BiGeTe3 in Cmc21, orthorhombic, temperature: 900, bands: hse06, carriers: holes, doping: 19 by perturbation theory (r2SCAN) -> electronic permittivity, as AMSET was given it 13.7
MgGeSb2 in I-42d by HSE06 -> calculated band gap 0.93 eV
AlCuSi2As4 in Pc, monoclinic by r2SCAN -> density 4.40 g/cm³, energy above competing phases 6 meV/atom, cohesive energy 3.77 eV/atom
ScAuO2 in R-3m, rhombohedral by r2SCAN -> mean linear thermal expansion at 300 K in the full quasi-harmonic approximation by r2SCAN 5.8 10⁻⁶/K, share of the positive part of the expansion at 300 K that modes with a negative Grüneisen parameter cancel, by r2SCAN 12 %, ratio of the lattice thermal conductivity to the linear expansion at 300 K in r2SCAN 3.13 MW/m
cubic GeTe in Fm-3m by r2SCAN+rVV10 -> shear modulus 48 GPa, Young's modulus 111 GPa [measured: GeTe (R3m): shear modulus 20 GPa (resonant ultrasound spectroscopy at room temperature); GeTe (rhombohedral, R3m): Young's modulus 58.5 GPa (ceramic, 300 K, derived from ultrasonic sound velocities)]
In5Te6 in C2/m, monoclinic by r2SCAN+rVV10 -> formation energy -0.41 eV per atom
cadmium gallium oxide in R3m, rhombohedral, temperature: 300 by Boltzmann equation in PET-MAD, on a structure that the potential relaxed and DFT didn't -> mean lattice thermal conductivity at 300 K by the Boltzmann equation in a learned potential 1.95 W/(m K), lattice thermal conductivity in its best direction at 300 K by the Boltzmann equation in a learned potential 2.22 W/(m K), lattice thermal conductivity in its worst direction at 300 K by the Boltzmann equation in a learned potential 1.81 W/(m K), ratio of the best direction's lattice thermal conductivity to the worst's at 300 K by the Boltzmann equation in a learned potential 1.23, mean lattice thermal conductivity with one isotope of each element at 300 K by the Boltzmann equation in a learned potential 1.95 W/(m K), mean width of the phonons, as a share of their frequency, at 300 K by the Boltzmann equation in a learned potential 5.40 %
As2SeS2 in C2/m, monoclinic by r2SCAN+rVV10 -> volume 22.8 Å³ per atom